Within PET-MAD-S 1.6 (machine-learned potential), Zn6S3SeTe2 (Cm) is found to have a cell volume per atom of 23.0 Å3/atom.

Within PET-OMat-S (machine-learned potential), Mn6S3SeTe2 (No. 8) (remark: without LO-TO splitting) is found to have a top zone-centre optical mode of 269 cm-1.

C6H16Al2Cl4N2 (No. 2) (at 1.5 GPa) was studied in GLLB-SC, where its effective mass of electrons equals 0.92 m₀.

ReSn2S2Se4 (No. 156) was studied in r2SCAN+rVV10, where its cell volume per atom equals 23.5 Å3/atom.

Within PET-OMat-S (machine-learned potential), Ti2NbCrC3 (No. 8) is found to have an E_form of -0.60 eV per atom.

Within PET-OMat-S (machine-learned potential), Ni3Pt5Si4 (No. 5) is found to have an E_form of -0.59 eV per atom.

Ag3NbO4 (I-42m) was studied in HSE06, where its cell volume per atom equals 16.7 Å3/atom.

Within HSE03, TiMnInC (P63mc) is found to have an electronic DOS in a window of about ±0.2 eV centered on the Fermi energy of 0.318 states/eV per atom, a DOS spin polarization near EF of -42.79 % and a largest on-site spin moment of 3.851 μ_B.

HgZn6S7 (No. 160) was studied in PET-OMat-S+D3(BJ) (machine-learned potential), where its C44 equals 26.46 GPa, its Poisson's ratio from the Hill-averaged bulk and shear moduli equals 0.317, its isotropic aggregate VP equals 4.844 km s⁻¹, its polycrystalline shear wave velocity equals 2.509 km s⁻¹ and its Debye temperature (elastic) equals 306.7 K.

ordered Sn0.625Ge0.375O (No. 107) was studied in revPBE0, where its theoretical lowest direct bandgap equals 1.766 eV and its median energy of optical transitions equals 5.979 eV.

Within PBEsol, Mg2Be2ZnTe5 (R3m) (at 2 GPa) is found to have an electronic DOS in a window of about ±0.2 eV centered on the Fermi energy of 0.243 states/eV per atom.

LiAg4 (No. 71) was studied in SevenNet-l3i5 (machine-learned potential), where its lowest zone-centre optic mode frequency (negative when imaginary) equals 42.69 cm-1.

Within PBEsol, Ca2LaBiO6 (No. 148) is found to have a bulk modulus B0 of 112 GPa.

Rb2GeSb2 (No. 72) was studied in PBEsol (remark: without LO-TO splitting), where its top zone-centre optical mode equals 225 cm-1.

Within LDA, ordered In0.5Al0.5Te (No. 140) is found to have a cell volume per atom of 28.5 Å3/atom.

Within HSE06+D3(BJ), C4H4Cl2HgN2 (No. 15) is found to have an effective mass of electrons of 2.60 m₀.

kotulskite (PdTe) (No. 194) was studied in PBEsol+SOC, where its electronic DOS in a window of about ±0.2 eV centered on the Fermi energy equals 0.499 states/eV per atom and its mean Fermi speed equals 5.587 10⁵ m/s.

Within HSE06, CdSnCl6 (P312) is found to have a theoretical lowest direct bandgap of 2.915 eV.

Within LDA+SOC, Heusler TiCo2Al (+1% uniaxial deformation along [001]) is found to have a net spin moment of 0.15 μB per atom. Experiment gives unstrained TiCo2Al (Fm-3m) a saturation moment per atom of 0.1875 μB (5 K, SQUID magnetometry).

Within HSE06+D3, C6H10ClNPbS2 (No. 2) (remark: doubtful) is found to have a harmonic mean of the directional hole effective masses of 2.525 m₀.

NiNbGe2 (No. 129) (AFM, alternating (001) planes) was studied in PBEsol, where its cell volume per atom equals 14.6 Å3/atom.

Ag2Cr2O7 (No. 12) was studied in B3LYP, where its theoretical band gap Eg equals 2.07 eV.

Within HSE06+D3, γ-GaSe (R3m) (at 4.5 GPa) is found to have a cell volume per atom of 22.2 Å3/atom. In the lab, GaSe (P63/mmc) at ambient pressure shows a volume of 24.13 Å³/atom (diffraction).

W3MoSe4Te4 (No. 8) (-1% uniaxial deformation along [100]) was studied in MACE-MPA-0+D3(BJ) (machine-learned potential), where its E_strain equals 0.390 meV atom⁻¹ and its uniaxial stress (+ tensile, − compressive) equals -0.556 GPa.